DFT results

crystal, space group, method, cell volume per atom [Å3/atom], lab value
Sb15Sc16Te, Im-3m, r²SCAN+rVV10, 25, -
In4Si6Te2TiZr3, P21/m, r²SCAN+rVV10, 20, -
Mg2N9Zr6, Cmcm, r2SCAN, 12, -
Ba2CdCrO6, Fm-3m, r²SCAN+U, 14, -
BiP9, P21/m, HSE06, 27, -
Al6TaTi, P4/mmm, r2SCAN, 16, -
Pt3Ta, Pmmn, r2SCAN, 16, volume 15.39 Å³/atom (diffraction)
Al2GeMgNa4O8, Pc, r2SCAN, 13, -
CeHf2O6, Pbcn, PBE0, 13, -
BaCu4Se3, P4/mmm, r2SCAN, 19, -
NaLiIn2Te4, R-3m, r²SCAN+rVV10, 28, -
Rh3Pt2Ga2, Ibam, r2SCAN, 15, -
As27B26Ga, I-4m2, r2SCAN, 14, -
Ir2O9Sr5, P321, r²SCANh, 14, -
Li3Sr2CuSi2O8, P2, r2SCAN, 11, -
KPbBiTeO6, P2, r2SCAN, 15, -